At the DFT-r2SCAN level, a neutral N vacancy in β-Si3N4 (P63/m) (N-rich) shows a formation energy of 5.8 eV. At the DFT-r2SCAN level, TiGe2O6 (C2/c) shows a net magnetic moment of 0.0 μB/atom. At the r2SCAN+D4 level, V6MoSe14 (Cm) (remark: the magnetic order is undecided) shows a net magnetic moment of 0.0 μB/atom. At the DFT-r2SCAN level, a neutral Li vacancy in Li5Ag15Po3 (P-3) shows a change of the net moment by a vacancy of 0.00 μB. At the DFT-r2SCAN level, Fe2Al3 (C2/m) shows a root-mean-square Fermi velocity of 2.70 10⁵ m/s, a plasma frequency along a of 1.90 eV, a plasma frequency along b of 3.66 eV and a plasma frequency along c of 2.27 eV. According to DFT-r2SCAN, Be2SiO4 (I-42d) has a volume of 8 Å³/atom. Experimentally, Be2SiO4 (R-3) has a volume of 8.75 Å³/atom (298 K, diffraction). According to r2SCAN+rVV10, PbBi2CdMn4Al2O16 (Pm) has a volume of 12 Å³/atom. According to r2SCAN+rVV10, the (001) facet of YSb3Se6 (P21/m) has an ionization energy of 5.5 eV.